Computed values

compound; symmetry; case; theory; remark; result; measured
Ag₂Na₃Cl₅; Immm; neutral V_Ag center, 30-atom cell; HSE06; doubtful; total spin magnetic moment of the cell 1 Bohr magnetons; -
cubic InAs; F-43m; neutral V_In center, 32-atom cell; r2SCAN; -; "average displacement of first-nearest-neighbor atoms away from the defect site -0.214 angstrom; maximum host-atom displacement 0.214 angstrom"; -
kotoite (Mg₃B₂O₆); -; neutral V_B center, 44-atom cell, from the pure elements; PBEsol; -; ΔEf 10.57 eV; -
HgZn4S3Se2; Cm; neutral Se-on-S antisite (site 3 of 3), 30-atom cell; PBEsol; -; "average displacement of first-nearest-neighbor atoms away from the defect site 0.087 angstrom; maximum host-atom displacement 0.097 angstrom"; -
CuScTe₂; P3m1; -; PBE; -; cell volume per atom 26.4 Å³ per atom; -
SnSiO4; P-421m; (100) surface, 6.8 Å film; r2SCAN; -; IP 8.02 eV; -
K2SnTe3; Cmce; (001) surface, 8.8 Å film; MACE-MPA-0 (machine-learned potential); -; surface energy 0.13 J/m^2; -
FePtGa2; P4/mmm; (110) surface, 10.5 Å film; PBE; doubtful; calculated VBM–CBM gap 0.00 eV; -
Ge₃Si₃N₈; R3; neutral Ge_Si center, 28-atom cell, from the pure elements; LDA; doubtful: it includes the strain energy of another functional's geometry; ΔEf 2.12 eV; -
(11-20)-oriented GeSi₅ surface; P3m1; 7.8 Å film, hydrogen-capped; PBE; -; IP 4.72 eV; -
NiHfSi₂; Pmn2₁; -; PBEsol; -; mean density of states in a window of roughly ±0.4 eV centred on EF 0.307 states/eV per atom; -
(100)-oriented NiPdSi₂ surface; Pmn2₁; 3.4 Å film; PBEsol; -; work function Φ 4.80 eV; -
MgCd2O3; Cm; -; PBEsol; doubtful: it includes the strain energy of another functional's geometry; enthalpy of formation -1.53 eV atom⁻¹; -
Mg₃Al₃InSc₂O₁₂; Cm; -; SevenNet-0 (machine-learned potential); -; "G_VRH 64.18 GPa; modulus of elasticity (Hill average) 169.2 GPa; max. Γ phonon freq. (computed cell) 683.8 cm-1; alloy formation enthalpy from the R3m parent compounds InAlMgO₄ and ScAlMgO₄ 6.601 meV atom⁻¹; ν (Hill average) 0.318; longitudinal wave velocity of the polycrystalline aggregate 7.886 km/s"; -
(100)-oriented ZnCd₂SSe₂ surface; I-4m2; 6.3 Å film; MACE-MPA-0 (machine-learned potential); -; surface energy 0.33 J/m^2; -
Zn5SSe2Te2; R3m; -; SevenNet-0+D3(BJ) (machine-learned potential); -; bulk modulus B0 61 GPa; -
(110)-oriented beta-AlLi surface; Fd-3m; 11.2 Å film; r2SCAN; doubtful: it includes the strain energy of another functional's geometry; surface energy 0.82 J/m^2; -
In2BP2As; I-4m2; (100) surface, 7.6 Å film; PBE; -; work function Φ 4.52 eV; -
ReMo₃S₅Te₃; Cm; sheet, 1 layer; PBEsol; doubtful; work function Φ 4.74 eV; -
tungstenite (WS₂); P6₃/mmc; sheet, 4 layers; r2SCAN+D3(BJ); -; E_vac − E_CBM 4.01 eV; WS2 (R3m): electron affinity = 3.62 eV (film, 1 layer, inverse photoemission with UPS)
GeSiO₄; I-4; neutral V_Ge center, 30-atom cell; r2SCAN; -; "average displacement of first-nearest-neighbor atoms away from the defect site -0.315 angstrom; maximum host-atom displacement 0.994 angstrom"; -
Ge₃CSi₁₆; P1; -; PBE; -; "ρ_calc 2.869 g/cc; mean nearest-neighbour distance 2.261 angstrom; unit-cell parameter a 6.600 angstrom; b 7.650 angstrom; lattice constant c 8.528 angstrom; mean Ge–neighbor distance (4 nearest neighbors) 2.413 angstrom"; -
(010)-oriented TiHfC surface; Cmmm; 15.3 Å film; r2SCAN; -; surface energy 2.69 J/m^2; -
BiCdS₂Br; C2/m; Sb_S center (4-fold site), 1 in 12; HSE03; -; "total spin magnetic moment of the cell 1 Bohr magnetons; largest local magnetic moment (spin contribution) 0.239 Bohr magnetons"; -
Ti₃HfO₈; Cmmm; vanadium-on-titanium substitution (site 1 of 2), 1 in 6; PBE; -; "calculated widest band gap in the vicinity of the Fermi level 1.244 eV; calculated HOMO-LUMO gap 0.067 eV"; -
(100)-oriented orthorhombic perovskite MnCaO₃ surface; -; 10.6 Å film; PBEsol; not the ground state; IP 5.47 eV; -
rock-salt CdTe; Fm-3m; (110) surface, 10.7 Å film; MACE-MPA-0 (machine-learned potential); -; surface energy 0.29 J/m^2; -
PtNiGe2; Pmn21; -; PBEsol; -; mean density of states in a window of roughly ±0.4 eV centred on EF 0.310 states/eV per atom; -
Nb₈HfN₉; C2; middle pair; vdW-DF-cx; -; "calculated widest band gap in the vicinity of the Fermi level 0.313 eV; calculated HOMO-LUMO gap 0.000 eV"; -
Y₂MgTe₄; P-6m2; neutral V_Y center, 28-atom cell, from the pure elements; PET-OMat-S (machine-learned potential); -; ΔEf 4.45 eV; -
Cd4S3Se; P3m1; As substituting for S (site 3 of 3), 1 in 12; AM05; doubtful: the moment doesn't fit the electron count, so bands are partly filled on this k-mesh; "total spin magnetic moment of the cell 0.555 Bohr magnetons; largest local magnetic moment (spin contribution) 0.223 Bohr magnetons"; -
Sn₅SiGe₆; P3m1; -; PBEsol; -; enthalpy of formation 0.10 eV atom⁻¹; -